DFT results

When MnP-type PdSi is calculated with rSCAN (remark: doubtful: it includes the strain energy of another functional's geometry), the ΔE_f is -0.5 eV per atom. Experimentally, PdSi (Pnma) has a formation enthalpy of -57.8 kJ/mol, or -0.3 eV/atom.

When CsSnP (P63mc) is calculated with r²SCAN, the ΔE_f is -0.4 eV per atom.

When MnNi3Zn4 (P4/mmm) is calculated with GGA-PBE, the D(E) averaged from about 0.4 eV below to about 0.4 eV above E_F is 0.473 states/eV per atom, the degree of spin polarisation around E_F is -25.86 % and the maximum local spin moment is 3.354 μ_B.

We ran SevenNet-l3i5 (machine-learned potential) on ordered Hg₀.₅Zn₀.₅Te₀.₅Se₀.₅ (R3m, rhombohedral) and found that its elastic constant C44 is 12.72 GPa and its ω_max(Γ) of the simulation cell is 161.3 cm^-1.

When LiInAu2B4C4 (P-3m1) (1 + 1 superlattice) is calculated with DFT-LDA, the D(E) averaged from about 0.4 eV below to about 0.4 eV above E_F is 0.307 states/eV per atom.

When ordered PbSnSe₀.₅S₀.₅Te (P4/mmm, tetragonal) (1 + 1 superlattice) is calculated with mBJ, the computed electronic band gap is 0.0 eV.

When calcite-type AlBO₃ is calculated with GGA-PBEsol, the atomic volume is 8 Å3/atom. As measured, AlBO3 (R-3c) has a volume of 7.91 Å³/atom (diffraction).

When anatase TiO₂ (I4₁/amd, tetragonal) is calculated with GW (G0W0 from PBEsol), the computed electronic band gap is 3.7 eV. In the lab, TiO2 (I41/amd) shows a band gap of 3.2 eV (anatase).

When a free-standing 2D crystal of PtTe (two layers, turned 180°, Te over Te) is calculated with rev-vdW-DF2, the electron work function is 4.8 eV.

We ran PET-OMat-S+D3(BJ) (machine-learned potential) on cubic perovskite KSnI₃ (Pm3̄m, cubic) and found that its atomic volume is 47 Å3/atom.

When a sheet of NbSSe (two layers, turned 180°, Se over S) is calculated with GGA-PBEsol, the D(E) averaged from about 0.2 eV below to about 0.2 eV above E_F is 0.895 states/eV per atom.

When a free-standing 2D crystal of NbSe₂ (two layers, turned 180°, Se over a hollow) is calculated with PBE+D3(BJ), the electron work function is 5.6 eV.

When a sheet of WSSe (two layers, parallel, S over a hollow) is calculated with HSE06@PBE (remark: doubtful), the electron affinity χ is 3.0 eV.

When CoNiSi₂Ge₂ (P4/mmm, tetragonal) (2 + 2 superlattice) is calculated with PET-OMat-S (machine-learned potential), the ΔE_f is -0.3 eV per atom.

When ordered Hf₀.₅Ti₀.₅Ta₀.₅Nb₀.₅N₂ (P2/m, monoclinic) (1 + 1 superlattice) is calculated with GGA-PBE, the ΔE_f is -1.5 eV per atom.

When a free-standing 2D crystal of InSbSe₂Te is calculated with r²SCAN (remark: doubtful), the ionization potential (IP) is 5.9 eV.

We ran PBE+D3(BJ) on a sheet of InS (two layers, turned 180°, S over a hollow) and found that its adhesion energy between the two layers is 0.290 J/m2.

We ran DFT-LDA on rocksalt ZrN and found that its computed electronic band gap is 0.0 eV. In the lab, it shows a band gap of 0 eV (NaCl type, a metal, no gap).

We ran PBE+D3(BJ) on MoWSSe3 (P3m1) (1 + 1 superlattice) and found that its hole effective mass m_h* harmonically averaged over directions is 0.834 m₀.

When Ni₆FePt (Fm3̄m, cubic) (1 + 1 superlattice) is calculated with PET-OMat-S (machine-learned potential), the ΔE_f is -0.1 eV per atom.

We ran DFT-LDA on diamond cubic Si (Fd3̄m, cubic) and found that its G_H is 63.53 GPa, its modulus of elasticity (Hill average) is 156.2 GPa, its elastic constant C11 is 160.1 GPa, its elastic constant C12 is 64.25 GPa and its elastic constant C44 is 76.74 GPa. Measurements on it find a shear modulus of 64.5 GPa, a Young's modulus of 170 GPa, a C11 of 165.7 GPa (single crystal, 293 K, ultrasonic), a C12 of 65.23 GPa (diamond cubic, single crystal) and a C44 of 80 GPa (cubic).

We ran PBEsol+D3(BJ) on a sheet of GaSe (two layers, turned 180°, Se over a hollow) and found that its electron affinity χ is 4.1 eV.

When a sheet of Bi2SSe2 (two layers, turned 180°, Se over Bi) is calculated with HSE06+D3(BJ), the electron affinity χ is 4.9 eV.

We ran r2SCAN+D3(BJ) on a free-standing 2D crystal of PbI₂ (two layers, turned 180°, I over a deeper I) and found that its computed electronic band gap is 2.9 eV.

When a free-standing 2D crystal of MoTe₂ is calculated with DFT-LDA, the ionization potential (IP) is 5.2 eV.

When a free-standing 2D crystal of PtS₂ (two layers, parallel, S over S) is calculated with r²SCAN, the ionization potential (IP) is 6.3 eV.

When a free-standing 2D crystal of WTe₂ is calculated with HSE, the electron affinity χ is 3.4 eV.

When ScTlS2 (R-3m) is calculated with PET-OMat-S (machine-learned potential), the bulk modulus B_0 is 51 GPa.

We ran HSE on ordered Mg₀.₅Cd₀.₂₅Zn₀.₂₅Se₀.₅S₀.₅ (Cm, monoclinic) (4 + 4 superlattice) and found that its computed electronic band gap is 1.5 eV.

When PdCl₂ (R3̄m, rhombohedral) is calculated with DFT-LDA, the ΔE_f is -0.5 eV per atom. When PdCl2 (phase not stated) is measured, the formation enthalpy is -45.4 kcal/mol (298 K).

We ran rev-vdW-DF2 on a sheet of Bi2SeTe2 (two layers, turned 180°, Te over Se) (remark: doubtful) and found that its ionization potential (IP) is 5.9 eV.

When CdHgTe2 (P2) (1 + 1 superlattice) is calculated with GGA-PBE, the mass per unit volume is 7.324 g/cm^3, the ⟨d_NN⟩ is 2.799 Å, the a is 8.005 Å, the lattice constant b is 4.623 Å, the lattice parameter c is 10.45 Å and the cell angle beta (conventional cell) is 90.22 deg.